Calculated properties

formula, symmetry, case, theory, result, observed
TiRhAs, Pnma, -, DFT (r2SCAN), D_calc 8.36 g cm⁻³; ΔE vs. competing phases 53 meV per atom; cohesive energy 5.29 eV atom⁻¹; DOS at the Fermi level 0.14 per eV per atom, -
cupric sulfide, P-6m2, "wavelength: 633, thickness: 200", "PBEsol, from the optical spectrum", plasma frequency of the conduction electrons 3.47 eV, "CuS (P63/mmc): plasma energy 4.5 eV (nanostructure, Drude fit)"
SnSb2Te, R-3m, -, DFT (r2SCAN), "width of the spectral range with hyperbolic behavior 0.00 eV; C*_ab 0.00; CIE L* 94; a* (+ red, − green) 0.00; color coordinate b* 0.00; minimum plasma frequency over polarization directions 2.24 eV", -
LiCoSeS, P3m1, "temperature: 300, bands: hse06, carriers: holes, doping: 19", phonons at Γ and the response to a field (r²SCAN), AMSET input static dielectric constant ε_0 16.8; effective polar phonon frequency in energy units 43 meV, -
cadmium pyrovanadate, C2/m, -, the Bethe-Salpeter equation (on r²SCAN's bands), BSE binding energy of the lowest singlet exciton 1.243 eV; E(first bright exciton) − E(S_1) 0.000 meV; total oscillator strength of the first bright excitonic transition 0.13 per nm³; exciton singlet–triplet splitting 131.9 meV, -
Ti2Ta2Cu3, P6/mmm, -, DFT-PBEsol, Allen–Dynes logarithmic average frequency 16.5 meV; London penetration depth λ_L in the clean limit 56 nm; clean-limit coherence length 102 nm; relative spread of the superconducting gap Δ_k across the Fermi surface 53 %; product λ⟨ω²⟩ of EPC constant and mean square phonon frequency 225 meV², -
YCdInSn, Pmmm, -, DFT (r2SCAN), D_calc 7.41 g cm⁻³; ΔE vs. competing phases 10 meV per atom; cohesive energy 3.20 eV atom⁻¹; DOS at the Fermi level 0.45 per eV per atom, -
BeBrCl, Cmmm, -, r²SCAN+rVV10, cell volume per atom 23 Å^3/atom, -